Simulation summary

At the r2SCAN+rVV10 level, C14H12CdO8S in P2/c shows a shear modulus of 6.3 GPa, a Young's modulus of 16.9 GPa, a Poisson ratio of 0.35, a density of 2.08 g/cm³, a hydrostatic bulk modulus of 17.7 GPa and a universal anisotropy index of 2.2.
According to r2SCAN, BaSrCa4 intermetallic in F-43m has a shear modulus of 10.1 GPa, a Young's modulus of 24.6 GPa, a Poisson ratio of 0.22, a density of 2.08 g/cm³, a hydrostatic bulk modulus of 14.8 GPa and a universal anisotropy index of 0.04.
According to r2SCAN, Ti3WRu2 intermetallic in P4/mmm has a shear modulus of 97.8 GPa, a Young's modulus of 256 GPa, a Poisson ratio of 0.31, a density of 9.83 g/cm³, a hydrostatic bulk modulus of 220 GPa and a universal anisotropy index of 0.06.
At the r2SCAN level, YMg4Cu intermetallic in Cmmm shows a shear modulus of 25.0 GPa, a Young's modulus of 64.3 GPa, a Poisson ratio of 0.28, a density of 3.14 g/cm³, a hydrostatic bulk modulus of 49.5 GPa and a universal anisotropy index of 4.5.
According to r2SCAN, YRh4CuSn2 in R-3m has a shear modulus of 45.2 GPa, a Young's modulus of 123 GPa, a Poisson ratio of 0.36, a density of 10.2 g/cm³, a hydrostatic bulk modulus of 142 GPa and a universal anisotropy index of 1.6.
Measurements on AgGaO2 (3-layer polytype, R-3m) find a bulk modulus of 169 GPa (powder, synchrotron XRD to 9.7 GPa). According to r2SCAN, β-AgGaO2 has a shear modulus of 15.7 GPa, a Young's modulus of 45.0 GPa, a Poisson ratio of 0.43, a density of 6.39 g/cm³, a hydrostatic bulk modulus of 110 GPa and a universal anisotropy index of 1.3.
At the r2SCAN level, BaPdCuGa intermetallic in R3m shows a shear modulus of 19.8 GPa, a Young's modulus of 53.2 GPa, a Poisson ratio of 0.35, a density of 6.70 g/cm³, a hydrostatic bulk modulus of 56.4 GPa and a universal anisotropy index of 1.9.
At the r2SCAN level, copper manganese chromium selenide (Cu2MnCr3Se8) in R-3m shows a shear modulus of 30.3 GPa, a Young's modulus of 80.6 GPa, a Poisson ratio of 0.33, a density of 5.75 g/cm³, a hydrostatic bulk modulus of 78.2 GPa and a universal anisotropy index of 0.01.